According to optB88-vdW, La2SbTe (R3m) has a volume of 35.5 Å³/atom.
At the vdW-DF level, CaSnO3 (R-3) shows a volume of 14.5 Å³/atom. Measurements on it find a volume of 13.29 Å³/atom (diffraction).
At the HSE06+D3(BJ) level, Hf2TiTe6 (P-3m1) shows a volume of 26.8 Å³/atom.
According to DFT-r2SCAN, SrLuCo4Ge4 (Cmmm) has a volume of 16.0 Å³/atom.